Compound  Symmetry  System  Theory  Remark  Result  experiment
LiMg2  P-3m1, No. 164  -  DFT-LDA  -  density of states N(E) averaged over approximately E_F ± 0.2 eV 0.427 states/eV per atom  -
MnAlF5  Cmcm, No. 63  ferromagnetic  DFT-LDA  doubtful: it includes the strain energy of another functional's geometry  formation energy -3.20 eV per atom  -
fluorite-type SiO2  Fm-3m  -  PBE+D3(BJ)  -  theoretical direct gap E_g,dir 2.264 eV  SiO2 (P42/mnm): optical gap = 8.75 eV (single crystal, 290 K, optical absorption threshold)
Pb4Cd4S7Se  Cm  -  DFT (PBE)  -  theoretical direct gap E_g,dir 1.670 eV  -
YPd3Ge  P4mm, No. 99  -  PET-MAD-S 1.6 (machine-learned potential)  without LO-TO splitting  highest-frequency Γ mode without LO–TO splitting 285 cm^-1  -
ζ′-Au5Sn  -  -  r²SCAN+D3(BJ)  doubtful: it includes the strain energy of another functional's geometry  formation energy -0.02 eV per atom  formation enthalpy = -34.8 kJ/mol (ζ′, hcp)
FePbGeTaO6  F-43m, No. 216  -  DFT (PBE)  -  cell length a 8.006 Å; crystallographic density D_x 7.929 g cm⁻³; average nearest-neighbor distance ⟨d_NN⟩ 2.160 Å  -
1T-HfS2  -  -  HSE03  -  theoretical band gap E_g 1.41 eV  band gap = 2.01 eV (CdI2-type layered hexagonal, single crystal, 300 K, optical absorption)
Hg2TeO3  Pma2  at 2 GPa  r²SCAN+D3(BJ)  -  atomic volume 17.9 A^3/atom  Hg2TeO3 (Pma2) at ambient pressure: volume = 19.69 Å³/atom (diffraction)
Ta4Nb3C7  R-3m, No. 166  +3% (0001) biaxial strain  DFT (PBEsol)  -  cell length a 3.236 Å; cell parameter along the c axis 52.71 Å; crystallographic density D_x 11.32 g cm⁻³; average nearest-neighbor distance ⟨d_NN⟩ 2.242 Å; minimum distance from C to its nearest neighbors 2.229 Å; d_max from C to its first coordination shell 2.268 Å  -
ZnIn2GeO6  P-6m2, No. 187  -  r2SCAN meta-GGA  -  cell length a 3.400 Å; cell parameter along the c axis 11.97 Å; crystallographic density D_x 6.421 g cm⁻³; average nearest-neighbor distance ⟨d_NN⟩ 1.957 Å  -
GaB3SbAs3  Ima2, No. 46  -  r2SCAN meta-GGA  doubtful: it includes the strain energy of another functional's geometry  formation energy 0.13 eV per atom  -